chalcopyrite BeSiAs2; DFT (r2SCAN); a-axis lattice thermal conductivity at 300 K (r2SCAN, phonon BTE): 123.53 W/m·K; lattice thermal conductivity along the b axis at 300 K (BTE, r2SCAN): 123.53 W/m·K; lattice thermal conductivity along the c axis at 300 K (BTE, r2SCAN): 124.89 W/m·K; Λ50 at 300 K (phonon BTE, r2SCAN): 383.8 nm; κL (avg., isotopically pure, 300 K, r2SCAN-BTE): 125.18 W/m·K; proportion of heat-carrying phonon scattering due to four-phonon interactions in an r2SCAN BTE calculation at 300 K: 13.8 %
Ag2CdGeTe4 (I-4); DFT (r2SCAN); a-axis lattice thermal conductivity at 300 K (r2SCAN, phonon BTE): 1.08 W/m·K; lattice thermal conductivity along the b axis at 300 K (BTE, r2SCAN): 1.08 W/m·K; lattice thermal conductivity along the c axis at 300 K (BTE, r2SCAN): 1.11 W/m·K; Λ50 at 300 K (phonon BTE, r2SCAN): 61.5 nm; κL (avg., isotopically pure, 300 K, r2SCAN-BTE): 1.10 W/m·K; proportion of heat-carrying phonon scattering due to four-phonon interactions in an r2SCAN BTE calculation at 300 K: 27.4 %
KGd2AgS4 (Cmcm, orthorhombic); DFT (r2SCAN) (remark: without scattering by spins); a-axis lattice thermal conductivity at 300 K (r2SCAN, phonon BTE): 2.52 W/m·K; lattice thermal conductivity along the b axis at 300 K (BTE, r2SCAN): 1.47 W/m·K; lattice thermal conductivity along the c axis at 300 K (BTE, r2SCAN): 1.54 W/m·K; κL (avg., isotopically pure, 300 K, r2SCAN-BTE): 1.85 W/m·K; phonon thermal conductivity κph in the direction where it is highest, from the Boltzmann equation with r2SCAN at 300 K: 2.52 W/m·K
Cu2ZnSnSeS3 (Cm); DFT (r2SCAN); a-axis lattice thermal conductivity at 300 K (r2SCAN, phonon BTE): 9.03 W/m·K; lattice thermal conductivity along the b axis at 300 K (BTE, r2SCAN): 7.66 W/m·K; lattice thermal conductivity along the c axis at 300 K (BTE, r2SCAN): 7.82 W/m·K; Λ50 at 300 K (phonon BTE, r2SCAN): 208.2 nm; κL (avg., isotopically pure, 300 K, r2SCAN-BTE): 8.01 W/m·K; proportion of heat-carrying phonon scattering due to four-phonon interactions in an r2SCAN BTE calculation at 300 K: 16.0 %
Mg2Ga2Te5 (P-3m1, trigonal); r2SCAN+rVV10; a-axis lattice thermal conductivity at 300 K (r2SCAN, phonon BTE): 3.85 W/m·K; lattice thermal conductivity along the b axis at 300 K (BTE, r2SCAN): 3.85 W/m·K; lattice thermal conductivity along the c axis at 300 K (BTE, r2SCAN): 0.80 W/m·K; Λ50 at 300 K (phonon BTE, r2SCAN): 19.7 nm; κL (avg., isotopically pure, 300 K, r2SCAN-BTE): 2.88 W/m·K; proportion of heat-carrying phonon scattering due to four-phonon interactions in an r2SCAN BTE calculation at 300 K: 14.2 %
cubic GaAs; DFT (r2SCAN); a-axis lattice thermal conductivity at 300 K (r2SCAN, phonon BTE): 44.28 W/m·K; lattice thermal conductivity along the b axis at 300 K (BTE, r2SCAN): 44.28 W/m·K; lattice thermal conductivity along the c axis at 300 K (BTE, r2SCAN): 44.28 W/m·K; Λ50 at 300 K (phonon BTE, r2SCAN): 180.8 nm; κL (avg., isotopically pure, 300 K, r2SCAN-BTE): 45.32 W/m·K; proportion of heat-carrying phonon scattering due to four-phonon interactions in an r2SCAN BTE calculation at 300 K: 10.3 % [measured: thermal conductivity = 0.46 W/(cm K) (300 K), thermal conductivity = 0.45 W/(cm K) (zincblende, 300 K)]
Ga4GeSb2Te (I-42m, tetragonal); r2SCAN+rVV10; a-axis lattice thermal conductivity at 300 K (r2SCAN, phonon BTE): 14.02 W/m·K; lattice thermal conductivity along the b axis at 300 K (BTE, r2SCAN): 14.02 W/m·K; lattice thermal conductivity along the c axis at 300 K (BTE, r2SCAN): 12.33 W/m·K; Λ50 at 300 K (phonon BTE, r2SCAN): 125.4 nm; κL (avg., isotopically pure, 300 K, r2SCAN-BTE): 13.75 W/m·K; four-phonon contribution to the total scattering rate of heat-carrying phonons at 300 K (dispersion-corrected r2SCAN): 11.4 %
huebnerite MnWO4; r2SCAN+rVV10 (remark: without scattering by spins); a-axis lattice thermal conductivity at 300 K (r2SCAN, phonon BTE): 6.04 W/m·K; lattice thermal conductivity along the b axis at 300 K (BTE, r2SCAN): 4.40 W/m·K; lattice thermal conductivity along the c axis at 300 K (BTE, r2SCAN): 9.08 W/m·K; κL (avg., isotopically pure, 300 K, r2SCAN-BTE): 6.53 W/m·K; phonon thermal conductivity κph in the direction where it is highest, from the Boltzmann equation with r2SCAN at 300 K: 9.13 W/m·K
SrLaO2Br (Cmcm, orthorhombic); DFT (r2SCAN); a-axis lattice thermal conductivity at 300 K (r2SCAN, phonon BTE): 2.06 W/m·K; lattice thermal conductivity along the b axis at 300 K (BTE, r2SCAN): 0.48 W/m·K; lattice thermal conductivity along the c axis at 300 K (BTE, r2SCAN): 2.73 W/m·K; Λ50 at 300 K (phonon BTE, r2SCAN): 2.8 nm; κL (avg., isotopically pure, 300 K, r2SCAN-BTE): 1.76 W/m·K; proportion of heat-carrying phonon scattering due to four-phonon interactions in an r2SCAN BTE calculation at 300 K: 18.0 %
FeSb4 (C2/m, monoclinic); DFT (r2SCAN) (remark: without scattering by electrons or spins; metallic, and in good metals electrons carry most of the heat; the lattice part leaves out scattering by electrons, so may be too high); a-axis lattice thermal conductivity at 300 K (r2SCAN, phonon BTE): 7.83 W/m·K; lattice thermal conductivity along the b axis at 300 K (BTE, r2SCAN): 7.24 W/m·K; lattice thermal conductivity along the c axis at 300 K (BTE, r2SCAN): 5.66 W/m·K; κL (avg., isotopically pure, 300 K, r2SCAN-BTE): 7.04 W/m·K; phonon thermal conductivity κph in the direction where it is highest, from the Boltzmann equation with r2SCAN at 300 K: 8.09 W/m·K
Ga2SiTe (I-42d, tetragonal); r2SCAN+rVV10; a-axis lattice thermal conductivity at 300 K (r2SCAN, phonon BTE): 12.75 W/m·K; lattice thermal conductivity along the b axis at 300 K (BTE, r2SCAN): 12.75 W/m·K; lattice thermal conductivity along the c axis at 300 K (BTE, r2SCAN): 11.13 W/m·K; Λ50 at 300 K (phonon BTE, r2SCAN): 164.6 nm; κL (avg., isotopically pure, 300 K, r2SCAN-BTE): 12.60 W/m·K; four-phonon contribution to the total scattering rate of heat-carrying phonons at 300 K (dispersion-corrected r2SCAN): 10.3 %
double perovskite Ca2MgIrO6; DFT (r2SCAN) (remark: without scattering by spins); a-axis lattice thermal conductivity at 300 K (r2SCAN, phonon BTE): 5.38 W/m·K; lattice thermal conductivity along the b axis at 300 K (BTE, r2SCAN): 5.32 W/m·K; lattice thermal conductivity along the c axis at 300 K (BTE, r2SCAN): 5.90 W/m·K; κL (avg., isotopically pure, 300 K, r2SCAN-BTE): 5.56 W/m·K; phonon thermal conductivity κph in the direction where it is highest, from the Boltzmann equation with r2SCAN at 300 K: 5.95 W/m·K
orthorhombic perovskite ScAlO3; DFT (r2SCAN); a-axis lattice thermal conductivity at 300 K (r2SCAN, phonon BTE): 11.69 W/m·K; lattice thermal conductivity along the b axis at 300 K (BTE, r2SCAN): 10.87 W/m·K; lattice thermal conductivity along the c axis at 300 K (BTE, r2SCAN): 12.66 W/m·K; Λ50 at 300 K (phonon BTE, r2SCAN): 40.4 nm; κL (avg., isotopically pure, 300 K, r2SCAN-BTE): 11.77 W/m·K; proportion of heat-carrying phonon scattering due to four-phonon interactions in an r2SCAN BTE calculation at 300 K: 6.5 %
MgCdTeS (R3m, rhombohedral); r2SCAN+rVV10; a-axis lattice thermal conductivity at 300 K (r2SCAN, phonon BTE): 7.83 W/m·K; lattice thermal conductivity along the b axis at 300 K (BTE, r2SCAN): 7.83 W/m·K; lattice thermal conductivity along the c axis at 300 K (BTE, r2SCAN): 5.06 W/m·K; Λ50 at 300 K (phonon BTE, r2SCAN): 24.8 nm; κL (avg., isotopically pure, 300 K, r2SCAN-BTE): 7.10 W/m·K; proportion of heat-carrying phonon scattering due to four-phonon interactions in an r2SCAN BTE calculation at 300 K: 24.2 %
LaAgO2 (R-3m, rhombohedral); DFT (r2SCAN); a-axis lattice thermal conductivity at 300 K (r2SCAN, phonon BTE): 7.70 W/m·K; lattice thermal conductivity along the b axis at 300 K (BTE, r2SCAN): 7.70 W/m·K; lattice thermal conductivity along the c axis at 300 K (BTE, r2SCAN): 9.24 W/m·K; Λ50 at 300 K (phonon BTE, r2SCAN): 33.2 nm; κL (avg., isotopically pure, 300 K, r2SCAN-BTE): 8.25 W/m·K; proportion of heat-carrying phonon scattering due to four-phonon interactions in an r2SCAN BTE calculation at 300 K: 14.8 %
In2TeS2 (I41md, tetragonal); r2SCAN+rVV10; a-axis lattice thermal conductivity at 300 K (r2SCAN, phonon BTE): 1.73 W/m·K; lattice thermal conductivity along the b axis at 300 K (BTE, r2SCAN): 1.73 W/m·K; lattice thermal conductivity along the c axis at 300 K (BTE, r2SCAN): 1.80 W/m·K; Λ50 at 300 K (phonon BTE, r2SCAN): 47.3 nm; κL (avg., isotopically pure, 300 K, r2SCAN-BTE): 1.76 W/m·K; proportion of heat-carrying phonon scattering due to four-phonon interactions in an r2SCAN BTE calculation at 300 K: 20.3 %
CdIn3AsTe4 (P1); DFT (r2SCAN); a-axis lattice thermal conductivity at 300 K (r2SCAN, phonon BTE): 2.92 W/m·K; lattice thermal conductivity along the b axis at 300 K (BTE, r2SCAN): 3.28 W/m·K; lattice thermal conductivity along the c axis at 300 K (BTE, r2SCAN): 3.06 W/m·K; Λ50 at 300 K (phonon BTE, r2SCAN): 103.1 nm; κL (avg., isotopically pure, 300 K, r2SCAN-BTE): 3.13 W/m·K; proportion of heat-carrying phonon scattering due to four-phonon interactions in an r2SCAN BTE calculation at 300 K: 10.2 %
Mg3TeSe2 (Cc, monoclinic); DFT (r2SCAN); a-axis lattice thermal conductivity at 300 K (r2SCAN, phonon BTE): 10.94 W/m·K; lattice thermal conductivity along the b axis at 300 K (BTE, r2SCAN): 9.48 W/m·K; lattice thermal conductivity along the c axis at 300 K (BTE, r2SCAN): 11.21 W/m·K; Λ50 at 300 K (phonon BTE, r2SCAN): 124.7 nm; κL (avg., isotopically pure, 300 K, r2SCAN-BTE): 11.05 W/m·K; proportion of heat-carrying phonon scattering due to four-phonon interactions in an r2SCAN BTE calculation at 300 K: 13.1 %
Sn4TeSe3 (Pm); r2SCAN+rVV10; a-axis lattice thermal conductivity at 300 K (r2SCAN, phonon BTE): 1.01 W/m·K; lattice thermal conductivity along the b axis at 300 K (BTE, r2SCAN): 2.23 W/m·K; lattice thermal conductivity along the c axis at 300 K (BTE, r2SCAN): 0.58 W/m·K; Λ50 at 300 K (phonon BTE, r2SCAN): 12.0 nm; κL (avg., isotopically pure, 300 K, r2SCAN-BTE): 1.30 W/m·K; proportion of heat-carrying phonon scattering due to four-phonon interactions in an r2SCAN BTE calculation at 300 K: 14.8 %
double perovskite Ba2ScTaO6 (Fm-3m, cubic); DFT (r2SCAN); a-axis lattice thermal conductivity at 300 K (r2SCAN, phonon BTE): 7.55 W/m·K; lattice thermal conductivity along the b axis at 300 K (BTE, r2SCAN): 7.55 W/m·K; lattice thermal conductivity along the c axis at 300 K (BTE, r2SCAN): 7.55 W/m·K; Λ50 at 300 K (phonon BTE, r2SCAN): 23.0 nm; κL (avg., isotopically pure, 300 K, r2SCAN-BTE): 7.58 W/m·K; proportion of heat-carrying phonon scattering due to four-phonon interactions in an r2SCAN BTE calculation at 300 K: 7.9 %
AgCd2AlS4 (I-4); DFT (r2SCAN); a-axis lattice thermal conductivity at 300 K (r2SCAN, phonon BTE): 1.84 W/m·K; lattice thermal conductivity along the b axis at 300 K (BTE, r2SCAN): 1.84 W/m·K; lattice thermal conductivity along the c axis at 300 K (BTE, r2SCAN): 1.56 W/m·K; Λ50 at 300 K (phonon BTE, r2SCAN): 73.0 nm; κL (avg., isotopically pure, 300 K, r2SCAN-BTE): 1.76 W/m·K; proportion of heat-carrying phonon scattering due to four-phonon interactions in an r2SCAN BTE calculation at 300 K: 25.4 %
BiSb3Te6 (Pm); r2SCAN+rVV10; a-axis lattice thermal conductivity at 300 K (r2SCAN, phonon BTE): 1.63 W/m·K; lattice thermal conductivity along the b axis at 300 K (BTE, r2SCAN): 1.79 W/m·K; lattice thermal conductivity along the c axis at 300 K (BTE, r2SCAN): 0.56 W/m·K; Λ50 at 300 K (phonon BTE, r2SCAN): 27.8 nm; κL (avg., isotopically pure, 300 K, r2SCAN-BTE): 1.31 W/m·K; proportion of heat-carrying phonon scattering due to four-phonon interactions in an r2SCAN BTE calculation at 300 K: 7.7 % [measured: Bi0.5Sb1.5Te3 (alloy, R-3m): thermal conductivity = 0.7 W/(m K) (single crystal, in the basal plane, 298 K, lattice part, p-type), thermal conductivity = 0.9 W/(m K) (along c, 298 K)]
RbScO2 (P63/mmc, hexagonal); DFT (r2SCAN); a-axis lattice thermal conductivity at 300 K (r2SCAN, phonon BTE): 9.99 W/m·K; lattice thermal conductivity along the b axis at 300 K (BTE, r2SCAN): 9.99 W/m·K; lattice thermal conductivity along the c axis at 300 K (BTE, r2SCAN): 7.10 W/m·K; Λ50 at 300 K (phonon BTE, r2SCAN): 17.5 nm; κL (avg., isotopically pure, 300 K, r2SCAN-BTE): 9.11 W/m·K; proportion of heat-carrying phonon scattering due to four-phonon interactions in an r2SCAN BTE calculation at 300 K: 8.0 %
Cu2CdGeTeS3 (Cm, monoclinic); DFT (r2SCAN); a-axis lattice thermal conductivity at 300 K (r2SCAN, phonon BTE): 3.72 W/m·K; lattice thermal conductivity along the b axis at 300 K (BTE, r2SCAN): 3.65 W/m·K; lattice thermal conductivity along the c axis at 300 K (BTE, r2SCAN): 3.31 W/m·K; Λ50 at 300 K (phonon BTE, r2SCAN): 130.4 nm; κL (avg., isotopically pure, 300 K, r2SCAN-BTE): 3.56 W/m·K; proportion of heat-carrying phonon scattering due to four-phonon interactions in an r2SCAN BTE calculation at 300 K: 15.2 %
Sr3Ir(CN)3 (P63/m, hexagonal); DFT (r2SCAN); a-axis lattice thermal conductivity at 300 K (r2SCAN, phonon BTE): 1.61 W/m·K; lattice thermal conductivity along the b axis at 300 K (BTE, r2SCAN): 1.61 W/m·K; lattice thermal conductivity along the c axis at 300 K (BTE, r2SCAN): 3.20 W/m·K; Λ50 at 300 K (phonon BTE, r2SCAN): 36.6 nm; κL (avg., isotopically pure, 300 K, r2SCAN-BTE): 2.15 W/m·K; proportion of heat-carrying phonon scattering due to four-phonon interactions in an r2SCAN BTE calculation at 300 K: 19.1 %
Ba3Ir2O9 (R-3c); DFT (r2SCAN) (remark: without scattering by spins); a-axis lattice thermal conductivity at 300 K (r2SCAN, phonon BTE): 2.05 W/m·K; lattice thermal conductivity along the b axis at 300 K (BTE, r2SCAN): 2.05 W/m·K; lattice thermal conductivity along the c axis at 300 K (BTE, r2SCAN): 1.96 W/m·K; κL (avg., isotopically pure, 300 K, r2SCAN-BTE): 2.03 W/m·K; phonon thermal conductivity κph in the direction where it is highest, from the Boltzmann equation with r2SCAN at 300 K: 2.05 W/m·K
CTAS (Ca3Al3TaSi2O14); DFT (r2SCAN); a-axis lattice thermal conductivity at 300 K (r2SCAN, phonon BTE): 1.61 W/m·K; lattice thermal conductivity along the b axis at 300 K (BTE, r2SCAN): 1.61 W/m·K; lattice thermal conductivity along the c axis at 300 K (BTE, r2SCAN): 1.93 W/m·K; Λ50 at 300 K (phonon BTE, r2SCAN): 1.8 nm; κL (avg., isotopically pure, 300 K, r2SCAN-BTE): 1.73 W/m·K; proportion of heat-carrying phonon scattering due to four-phonon interactions in an r2SCAN BTE calculation at 300 K: 18.9 %
CdAl4O7 (C2/c); DFT (r2SCAN); a-axis lattice thermal conductivity at 300 K (r2SCAN, phonon BTE): 7.53 W/m·K; lattice thermal conductivity along the b axis at 300 K (BTE, r2SCAN): 7.28 W/m·K; lattice thermal conductivity along the c axis at 300 K (BTE, r2SCAN): 9.68 W/m·K; Λ50 at 300 K (phonon BTE, r2SCAN): 49.2 nm; κL (avg., isotopically pure, 300 K, r2SCAN-BTE): 8.38 W/m·K; proportion of heat-carrying phonon scattering due to four-phonon interactions in an r2SCAN BTE calculation at 300 K: 5.3 %
CuHg2AlS4 (I-4, tetragonal); DFT (r2SCAN); a-axis lattice thermal conductivity at 300 K (r2SCAN, phonon BTE): 0.87 W/m·K; lattice thermal conductivity along the b axis at 300 K (BTE, r2SCAN): 0.87 W/m·K; lattice thermal conductivity along the c axis at 300 K (BTE, r2SCAN): 0.90 W/m·K; Λ50 at 300 K (phonon BTE, r2SCAN): 39.3 nm; κL (avg., isotopically pure, 300 K, r2SCAN-BTE): 0.88 W/m·K; proportion of heat-carrying phonon scattering due to four-phonon interactions in an r2SCAN BTE calculation at 300 K: 38.3 %
SrCa2O3 (P-3m1, trigonal); DFT (r2SCAN); a-axis lattice thermal conductivity at 300 K (r2SCAN, phonon BTE): 9.52 W/m·K; lattice thermal conductivity along the b axis at 300 K (BTE, r2SCAN): 9.52 W/m·K; lattice thermal conductivity along the c axis at 300 K (BTE, r2SCAN): 8.27 W/m·K; Λ50 at 300 K (phonon BTE, r2SCAN): 31.7 nm; κL (avg., isotopically pure, 300 K, r2SCAN-BTE): 9.19 W/m·K; proportion of heat-carrying phonon scattering due to four-phonon interactions in an r2SCAN BTE calculation at 300 K: 6.5 %
NiAs-type BaO; DFT (r2SCAN); a-axis lattice thermal conductivity at 300 K (r2SCAN, phonon BTE): 4.23 W/m·K; lattice thermal conductivity along the b axis at 300 K (BTE, r2SCAN): 4.23 W/m·K; lattice thermal conductivity along the c axis at 300 K (BTE, r2SCAN): 4.99 W/m·K; Λ50 at 300 K (phonon BTE, r2SCAN): 9.0 nm; κL (avg., isotopically pure, 300 K, r2SCAN-BTE): 4.49 W/m·K; proportion of heat-carrying phonon scattering due to four-phonon interactions in an r2SCAN BTE calculation at 300 K: 9.9 % [measured: BaO (Fm-3m): thermal conductivity = 3 W/(m K) (ceramic, 298 K), thermal conductivity = 2.3 W/(m K) (300 K)]
SrZnOSe (P63mc, hexagonal); DFT (r2SCAN); a-axis lattice thermal conductivity at 300 K (r2SCAN, phonon BTE): 5.68 W/m·K; lattice thermal conductivity along the b axis at 300 K (BTE, r2SCAN): 5.68 W/m·K; lattice thermal conductivity along the c axis at 300 K (BTE, r2SCAN): 3.22 W/m·K; Λ50 at 300 K (phonon BTE, r2SCAN): 19.2 nm; κL (avg., isotopically pure, 300 K, r2SCAN-BTE): 4.95 W/m·K; proportion of heat-carrying phonon scattering due to four-phonon interactions in an r2SCAN BTE calculation at 300 K: 11.0 %